crystal	symmetry	system	method	remark	result	experimental value
cotunnite (PbCl2)	Pnma	+2.25% biaxial strain in the (010) plane, other dimensions held	DFT-PBEsol	-	energy relative to the unstrained structure 2.915 meV per atom; ⟨σ∥⟩ (tension positive) 1.060 GPa	-
GaInPAs	No. 31	-	DFT-PBE	-	unit-cell edge length a 4.140 Å; length of lattice vector b 8.269 Å; c-axis lattice parameter 5.847 Å; crystal density 4.819 g/cc; mean NN distance 2.456 Å; minimum first-shell distance around As 2.494 Å	-
Hf2VSe6	No. 164	-	DFT-PBEsol	doubtful: it includes the strain energy of another functional's geometry	heat of formation -1.07 eV/atom	-
GaSc3YN5	No. 160	-	PET-MAD-S 1.6 (machine-learned potential)	-	heat of formation -1.73 eV/atom	-
Cu3In	P-3m1	-	DFT (LDA)	-	atomic volume 13.8 A^3/atom	-
CoMnF4	No. 65	-	DFT-PBEsol	-	atomic volume 12.0 A^3/atom	-
PdS	No. 186	-	DFT-PBE	-	density of states N(E) averaged over approximately EF ± 0.2 eV 0.912 states/eV per atom; average Fermi velocity 4.151 10⁵ m/s; G_Hill 7.19 GPa; E_Hill 20.95 GPa; relative energy vs. the P42/m polymorph 272.0 meV per atom; νH 0.457	-
Sn2S2SeTe	P3m1	P3m1 order with 30% unlike pairs	PBEsol+D3	doubtful: it includes the strain energy of another functional's geometry	ΔE relative to the P3m1 ordered structure (40% unlike pairs) 3.932 meV per atom	-
Ga3InB2P6	No. 156	-	PET-OMAD-S (machine-learned potential)	-	lowest optical phonon frequency at Γ (imaginary shown as negative) 41.57 cm^-1	-
InGaP2	P3m1	+1.5% shear strain between [11-20] and [1-100]	GFN1-xTB (tight binding)	without LO-TO splitting	highest Γ-point phonon frequency 341 cm^-1	unstrained InGaP2 (alloy, F-43m): highest zone-centre phonon = 372 cm⁻¹ (infrared transmission)
HgSO4	No. 216	-	MACE-MPA-0 (machine-learned potential)	without LO-TO splitting	highest Γ-point phonon frequency 1044 cm^-1	-
In3AlSc2N6	No. 1	(010) in-plane biaxial strain of -1.5%	CHGNet 0.3.0 (machine-learned potential)	-	energy relative to the unstrained structure 2.431 meV per atom; ⟨σ∥⟩ (tension positive) -1.730 GPa	-